Calculated properties

| Formula | Space group | Case | Functional | Remark | Result | experiment |
|---|---|---|---|---|---|---|
| Mn2NiAgAl4 | Pmmm | - | PET-OMat-S (machine-learned potential) | - | lowest optical-branch frequency at the BZ center (negative for an imaginary mode) 72.26 cm⁻¹ | - |
| barium copper gallium hydride (BaCuGaH$_6$) | F$\bar{4}$3m, cubic | cell parameters taken from BaCuAlH$_6$ | DFT-PBEsol | - | mean NN distance 1.914 Å | - |
| tin gallium selenide (SnGa$_4$Se$_7$) | Pc, monoclinic | uniaxial strain ∥ [001]: +0.5% | PET-OMAD-S (machine-learned potential) | - | E(ε) − E(0) 0.092 meV atom⁻¹; uniaxial stress σ (positive in tension) 0.225 GPa | - |
| EuAg$_5$ intermetallic | P6/mmm, hexagonal | (0001) in-plane biaxial strain of +1% | DFT-PBE | doubtful | density of states within about 0.2 eV of the Fermi energy 0.878 states/eV per atom; spin polarization near the Fermi level 53.24 % | - |
| TiS2 | P-3m1 | - | PBE+D3(BJ) | - | calculated density 3.458 g/cc; mean NN distance 2.408 Å; cell length a 3.356 Å; c 5.512 Å; shortest interatomic distance involving Ti 2.408 Å | density = 3.22 g/cm³ (293 K), a = 3.4, c = 5.69 Å (CdI2 type) |
| beryllium tantalum vanadium phosphide (Be$_2$TaVP$_2$) | P$\bar{6}$m2, hexagonal | - | DFT-PBEsol | - | total magnetic moment per atom 0.13 Bohr magnetons per atom | - |
| magnesium zinc oxide (MgZn$_5$O$_6$) | R3, rhombohedral | (0001) in-plane biaxial strain of +1% | DFT-PBE | - | directionally averaged hole effective mass (harmonic mean) 0.571 m₀; E(ε) − E(0) 1.469 meV atom⁻¹; mean in-plane normal stress in the tension-positive convention 2.023 GPa | - |
| AlN | Fm-3m | -1% uniaxial strain along [111] | B3LYP | - | calculated lowest direct bandgap 7.662 eV | AlN (F-43m): smallest direct gap = 5.93 eV (film, spectroscopic ellipsometry) |
| tin tungsten oxide (SnWO$_5$) | Pmn2$_1$, orthorhombic | uniaxial strain ∥ [001]: -1.2% | DFT-PBEsol | - | cell length a 3.816 Å; b 3.864 Å; c 13.29 Å; calculated density 6.482 g/cc; mean NN distance 1.883 Å; shortest O–neighbor distance in the first coordination shell 1.783 Å | - |
| CrCsP$_2$Se$_7$ | C2, monoclinic | uniaxial strain ∥ [100]: +1% | SCAN | - | maximum atom-resolved spin moment 2.975 μ_B | - |
| europium palladium arsenide (EuPd$_2$As$_2$) | P4/mmm, tetragonal | - | DFT-PBE | - | lowest optical-branch frequency at the BZ center (negative for an imaginary mode) 71.47 cm⁻¹ | - |
| hexagonal close-packed palladium | - | sheared by +2.25% between the [1$\bar{1}$00] and [0001] axes | GFN1-xTB (tight binding) | - | lowest optical-branch frequency at the BZ center (negative for an imaginary mode) 59.28 cm⁻¹ | - |
| TiYAl2O6 | P-3m1 | +6.75% shear strain between [1-100] and [0001] | DFT-PBE | - | mean NN distance 1.929 Å; shortest Al–neighbor distance in the first coordination shell 1.859 Å; longest Al–X distance (X = first-shell neighbor) 1.919 Å | - |
| TiZrHfSiO$_8$ | I$\bar{4}$m2, tetragonal | under biaxial strain of +2% in the (110) plane, other dimensions fixed | HSE03 | - | calculated E$_{gap}$ 4.88 eV | - |
| PbFCl-type BaFBr | - | uniaxial strain ∥ [110]: -2.4% | hybrid DFT (HSE06) | - | calculated E$_{gap}$ 5.95 eV | unstrained BaFBr (P4/nmm): band gap = 8.3 eV (excitation spectrum threshold) |
| P$_2$Se$_5$ (phosphorus pentaselenide) | Fdd2, orthorhombic | (100) in-plane biaxial strain of +2.4% | optB88-vdW | - | cell volume per atom 30.0 Å³/atom | unstrained P2Se5 (P21/c): volume = 26.97 Å³/atom (295 K, diffraction) |
| Sn$_2$O$_3$ (tin sesquioxide) | P2$_1$/c, monoclinic | - | HSE06@PBE | - | calculated E$_{gap}$ 1.98 eV | - |
| cesium indium niobium bromide (Cs$_4$InNbBr$_{12}$) | R$\bar{3}$m, rhombohedral | - | DFT-PBE | - | calculated E$_{gap}$ 0.58 eV | - |
| Cs2AgInCl6 double perovskite | Fm-3m | - | PBE0@PBE | - | calculated E$_{gap}$ 3.15 eV | - |
| barium lead oxide (BaPbO$_2$) | Pma2, orthorhombic | uniaxial strain ∥ [100]: +2% | rev-vdW-DF2 | - | calculated lowest direct bandgap 1.642 eV | - |
| β-zirconium nitride chloride | - | (0001) in-plane biaxial strain of -3% | hybrid DFT (HSE06) | - | calculated lowest direct bandgap 3.523 eV | unstrained ZrNCl (R-3m): smallest direct gap = 3.4 eV (at an unstated temperature, by optical absorption) |
| zirconium molybdenum nitride (ZrMoN$_2$) | P$\bar{6}$m2, hexagonal | under biaxial strain of +3% in the (0001) plane, other dimensions fixed | DFT-PBE | - | density of states within about 0.2 eV of the Fermi energy 0.259 states/eV per atom; Fermi velocity averaged over the Fermi surface 2.168 10⁵ m/s; E(ε) − E(0) 37.65 meV atom⁻¹; mean in-plane normal stress in the tension-positive convention 16.69 GPa | - |
| niobium vanadium nickel carbide (Nb$_2$V$_2$Ni$_2$C) | I$\bar{4}$m2, tetragonal | - | DFT-PBE | - | cell volume per atom 13.0 Å³/atom | - |
| ordered HgS$_{0.5}$Se$_{0.5}$ | P3m1, trigonal | (0001) in-plane biaxial strain of -1.2% | Stillinger-Weber (force field) | - | cell volume per atom 26.2 Å³/atom | - |
| Fe$_2$Te$_3$ (iron(III) telluride) | P$\bar{3}$1c, trigonal | - | PET-OMat-S (machine-learned potential) | - | c$_{44}$ 44.17 GPa; Poisson's ratio ν$_H$ in the Hill approximation 0.277; longitudinal wave speed c$_L$ in a polycrystal 3.962 km/s; shear sound speed (polycrystalline) 2.201 km/s; Debye temperature from elastic constants 266.4 K | - |
| AgCuSn intermetallic | P3m1, trigonal | - | MACE-MPA-0 (machine-learned potential) | - | shear modulus (VRH average) 11.54 GPa; Hill-averaged Young's modulus 32.68 GPa; c$_{11}$ 73.57 GPa; c$_{12}$ 58.57 GPa; c$_{13}$ 54.03 GPa; c$_{33}$ 103.8 GPa | - |
| Sb (antimony) | Pm$\bar{3}$m, cubic | - | PET-MAD-S 1.6 (machine-learned potential) | - | shear modulus (VRH average) 25.93 GPa; Hill-averaged Young's modulus 66.86 GPa; c$_{11}$ 128.4 GPa; c$_{12}$ 15.03 GPa; c$_{44}$ 14.42 GPa | Sb (R-3m): Young's modulus = 78 GPa (293 K); Sb (trigonal, R-3m): shear modulus = 20 GPa |
| alpha-SnO | P4/nmm | - | DFT (LDA) | without LO-TO splitting | highest optical phonon frequency at Γ 472 cm⁻¹ | - |
| SbNbC$_2$ | - | freestanding sheet | rev-vdW-DF2 | doubtful | conduction band minimum below the vacuum level 5.32 eV | - |
| MoWS$_2$Se$_2$ | P$\bar{6}$m2, hexagonal | (0001) in-plane biaxial strain of +1.5% | GFN1-xTB (tight binding) | doubtful: it relaxed to a cell whose proportions differ from the given one's by over 8%; without LO-TO splitting | highest optical phonon frequency at Γ 390 cm⁻¹ | - |
| ordered Hg$_{0.2}$Zn$_{0.8}$S | I$\bar{4}$m2, tetragonal | - | PET-MAD-S 1.6 (machine-learned potential) | - | c$_{44}$ 36.97 GPa; Poisson's ratio ν$_H$ in the Hill approximation 0.326; longitudinal wave speed c$_L$ in a polycrystal 4.659 km/s; shear sound speed (polycrystalline) 2.370 km/s; Debye temperature from elastic constants 287.7 K | - |
| 3R-MoSe2 | R3m | - | rVV10 | - | cell volume per atom 21.3 Å³/atom | - |